Simulation summary

Measurements on unstrained PbO2 (β, P42/mnm) find an optical gap of 1.7 eV.
Q: What does HSE12s give for β-PbO2 (space group P42/mnm) (-0.5% biaxial strain in the (110) plane)?
A: The computed band gap Eg is 0.23 eV.

When unstrained Hf3Ge2 (P4/mbm) is measured, the band gap is 0 eV (metallic, no gap).
Task: estimate the HSE03+SOC result for Hf3Ge2 (space group P4/mbm, No. 127) (strained +4.5% in shear between [001] and [110]).
Answer: computed band gap Eg 0.00 eV

Task: estimate the HSE06 result for Sc6WO12 (space group R-3) (at 3 GPa).
Answer: computed band gap Eg 4.20 eV

Q: What does SOGGA11 give for Ta3HgN (space group Cmcm, No. 63)?
A: The computed band gap Eg is 0.00 eV.

Task: estimate the HSE06 result for CaTiNb2O8 (space group I-4m2, No. 119).
Answer: computed band gap Eg 3.37 eV

Q: What does r2SCAN give for Mg4NiRhCo2Sb4 (space group I222, No. 23)?
A: The computed band gap Eg is 0.00 eV.

Q: What does HSE06 give for Ru2As2TeSe (space group P-1, No. 2) (pressure: 4 GPa)?
A: The computed band gap Eg is 1.64 eV.

Task: estimate the HSE06 result for IrIn4 (space group Im-3m, No. 229).
Answer: computed band gap Eg 0.00 eV